Computed values

When rhombohedral AsBiLu₂ in R3̄m, no. 166 is calculated with MACE-MPA-0 (machine-learned potential), the energy of formation is -1.1 eV per atom.
When Sn2Ge3SiN8 in Cm is calculated with PET-OMAD-S (machine-learned potential), the lowest optical phonon at the zone centre (negative if imaginary) is 128.2 cm⁻¹.
When tetragonal silver antimonide Ag₂Sb in P4/nmm, no. 129 is calculated with PBE, the density of states within about 0.2 eV of the Fermi level is 0.366 states/eV per atom.
When Al6PAs2Sb3 in P3m1 (+1.5% biaxial strain in the (0001) plane) is calculated with LDA, the hole mass (harmonic mean over directions) is 0.257 m_e, the energy relative to the unstrained cell is 4.860 meV/atom and the mean in-plane stress, positive in tension is 2.011 GPa.
When orthorhombic ordered Ta₀.₅Nb₀.₅As₀.₅P₀.₅ in Imm2, no. 44 (-1.5% uniaxial strain along [100]) is calculated with PET-MAD-S 1.6 (machine-learned potential), the energy relative to the unstrained cell is 2.696 meV/atom and the uniaxial stress, positive in tension is -3.462 GPa.
We ran optB88-vdW on cubic lithium oxide Li₂O in Pn3̄m, no. 224 and found that its volume is 12 Å³ per atom. When Li2O (Fm-3m) is measured, the volume is 8.26 Å³/atom (diffraction).
We ran PBEsol on monoclinic Al-Ag compound AlAg in C2/m, no. 12 and found that its density of states within about 0.2 eV of the Fermi level is 0.369 states/eV per atom and its mean Fermi velocity is 9.435 10⁵ m/s.
When orthorhombic ordered Sn₀.₅Si₀.₅O₂ in Cmmm, no. 65 (+0.5% biaxial strain in the (001) plane) is calculated with PBEsol, the volume is 10 Å³ per atom.
We ran GFN1-xTB (tight binding) on tetragonal CGeSi₂ in P4̄m2, no. 115 (+2% biaxial strain in the (001) plane, other dimensions held) and found that its lowest optical phonon at the zone centre (negative if imaginary) is 159.5 cm⁻¹.
When trigonal Be₃CS in P3m1, no. 156 (-3.6% biaxial strain in the (0001) plane, other dimensions held) is calculated with PET-MAD-S 1.6+D3(BJ) (machine-learned potential) (remark: doubtful: it relaxed to a cell whose proportions differ from the given one's by over 8%), the energy relative to the unstrained cell is 35.57 meV/atom and the mean in-plane stress, positive in tension is -14.84 GPa.
We ran PBEsol+D3(BJ) on trigonal calcium cadmium arsenide CaCd₂As₂ in P3̄m1, no. 164 and found that its volume is 22 Å³ per atom. In the lab, it shows a volume of 23.99 Å³/atom (diffraction).
When WCrO6 in I4/mmm (at 7.5 GPa) is calculated with PBE (remark: doubtful), the calculated band gap is 0.0 eV.